First-principles data

trigonal Sn₂S₃Se (space group No. 156), external pressure of 4 GPa
functional: r²SCAN+D3(BJ)
cell volume per atom: 22 Å^3/atom

trigonal intermetallic AuCdSn₂ (space group No. 164)
functional: vdW-DF-cx
cell volume per atom: 25 Å^3/atom

Na2Mn2AsSb (space group P4mm), +1.2% uniaxial strain along [110]
functional: DFT-PBEsol
cell volume per atom: 21 Å^3/atom

rhombohedral yttrium scandium aluminum nitride (Y₂Sc₂AlN₅) (space group No. 160)
functional: SevenNet-l3i5 (machine-learned potential)
cell volume per atom: 12 Å^3/atom

monoclinic hafnium tungsten titanium oxide (Hf₂WTiO₈) (space group No. 12), +0.8% biaxial strain parallel to (010)
functional: DFT-PBE
cell volume per atom: 12 Å^3/atom

rhombohedral vanadium aluminum oxide (VAlO₃) (space group No. 148), -4.5% biaxial strain parallel to (0001)
functional: DFT-PBEsol
cell volume per atom: 9 Å^3/atom

cubic strontium (space group No. 229), -0.8% biaxial strain parallel to (001)
functional: PET-MAD-S 1.6 (machine-learned potential)
cell volume per atom: 56 Å^3/atom
lab value: unstrained Sr (Fm-3m): volume = 56.32 Å³/atom (diffraction)

cubic cesium sodium bismuth fluoride (Cs₂NaBiF₆) (space group No. 225)
functional: CHGNet 0.3.0 (machine-learned potential)
cell volume per atom: 20 Å^3/atom
lab value: volume = 19.40 Å³/atom (diffraction)

rutile hafnia (space group No. 136), +1.6% biaxial strain parallel to (001)
functional: DFT (LDA)
cell volume per atom: 12 Å^3/atom
lab value: unstrained HfO2 (P21/c): volume = 11.53 Å³/atom (diffraction)

tetragonal intermetallic TlInBi₂ (space group No. 123)
functional: PET-MAD-S 1.6 (machine-learned potential)
cell volume per atom: 31 Å^3/atom

alpha-magnesium hydride (space group No. 136)
functional: vdW-DF-C09
cell volume per atom: 10 Å^3/atom
lab value: volume = 10.27 Å³/atom (diffraction)

orthorhombic titanium zirconium oxide (TiZrO₄) (space group No. 65)
functional: PBE+U
cell volume per atom: 12 Å^3/atom

hexagonal molybdenum vanadium selenide (MoVSe₄) (space group No. 187)
functional: rev-vdW-DF2
cell volume per atom: 20 Å^3/atom

orthorhombic tungsten molybdenum sulfide (WMo₃S₈) (space group No. 25), +3% biaxial strain parallel to (010)
functional: GFN1-xTB (tight binding)
remark: doubtful: it relaxed to a cell whose proportions differ from the given one's by over 8%
cell volume per atom: 18 Å^3/atom

cubic cesium tin bromide (space group No. 221), -0.5% biaxial strain parallel to (110)
functional: DFT (r2SCAN)
cell volume per atom: 40 Å^3/atom

rhombohedral gallium carbide (Ga₄C₃) (space group No. 166)
functional: SevenNet-0 (machine-learned potential)
cell volume per atom: 13 Å^3/atom